DFT results

GaNiHf2 (P4/mmm) by r²SCAN+rVV10 => calculated band gap 0.00 eV
WTa2O8 (Cm), +1.5% biaxial strain in the (001) plane by PBEsol (remark: doubtful) => calculated smallest direct gap 1.845 eV
BP (P-6m2) by HSE06 => calculated band gap 0.00 eV [measured: BP (F-43m): band gap 2.0 eV (298 K)]
CaKRbH4 (I4mm) by HSE06 => volume 20.6 Å³ per atom
CuSeO3 (P-1), at 8 GPa by SCAN+rVV10 (remark: not the ground state) => largest spin moment on one atom 0.676 μB [measured: CuSeO3 (monoclinic, P21/c) at ambient pressure: ordered moment 0.73 μB (for Cu, 1.5 K, neutron diffraction)]
CsSiTe3 (P-1) by HSE06 (remark: without LO-TO splitting) => top optical phonon 403 cm⁻¹
BaNa4P2 (R-3m) by HSE06 => volume 25.3 Å³ per atom
Ag2RhNb (P4/mmm), on the lattice of NbRhCo2 by LDA => density of states within about 0.2 eV of the Fermi level 0.978 states/eV per atom, mean Fermi velocity 3.312 10⁵ m/s, elastic constant C11 696.6 GPa, elastic constant C12 401.5 GPa, elastic constant C13 553.5 GPa, elastic constant C33 638.1 GPa
ordered CaPd2Si0.5Ge0.5Sb (Amm2), on the lattice of Ca2Pd4SiGeAs2 by HSE06 => calculated band gap 0.00 eV
NaH2I (Pmmn) by HSE06+BSE => binding energy of the lowest direct exciton 0.976 eV, energy of the lowest bright exciton 4.054 eV, refractive index at 589 nm with excitons 1.804
orthorhombic FeSe2, +3% biaxial strain in the (010) plane by HSE06 => calculated band gap 1.64 eV [measured: unstrained FeSe2 (Pnnm): band gap 0.9 eV]
IrNbZr2 (Ama2) by GAM => density of states within about 0.2 eV of the Fermi level 1.011 states/eV per atom
TiAs (P4/nmm) by HISS (remark: without LO-TO splitting) => top optical phonon 281 cm⁻¹
AlCu4Sc (F-43m) by SCAN (remark: doubtful: it includes the strain energy of another functional's geometry) => energy of formation -0.36 eV per atom
W2VTiN4 (Amm2) by PBEsol => density of states within about 0.2 eV of the Fermi level 0.311 states/eV per atom, shear modulus (Hill average) 257.7 GPa, Young's modulus (Hill average) 627.0 GPa, Poisson's ratio (Hill average) 0.217, longitudinal speed of sound in a polycrystal 7.876 km/s, transverse speed of sound in a polycrystal 4.738 km/s
LaRu2GeP (I4mm), +1% biaxial strain in the (001) plane by PBEsol => lowest optical phonon at the zone centre (negative if imaginary) 112.9 cm⁻¹
zinc-blende BeS (F-43m) by LDA => calculated band gap 3.85 eV [measured: band gap 5.5 eV]
Hg3Mg3S4Te2 (P3m1) by LDA => calculated band gap 0.00 eV
Ti2TaS5Se (P3m1) by r²SCAN+D3(BJ) => bulk modulus 48 GPa
Ag2CdSnSeSTe2 (Cm) by PBEsol (remark: without LO-TO splitting) => top optical phonon 286 cm⁻¹
ordered GaTe0.5Se0.5 (P-6m2), +2.4% uniaxial strain along [11-20] by PET-OMAD-S+D3(BJ) (machine-learned potential) => energy relative to the unstrained cell 3.171 meV/atom, uniaxial stress, positive in tension 1.629 GPa
GaZn3Mg4 (P4/mmm) by rev-vdW-DF2 => density of states within about 0.2 eV of the Fermi level 0.313 states/eV per atom
AgK2Sb (Cmcm) by r²SCAN+SOC => volume 34.2 Å³ per atom [measured: AgK2Sb (C2221): volume 33.97 Å³/atom (diffraction)]
Ti3WAl2 (P4/mmm) by HISS => calculated band gap 0.00 eV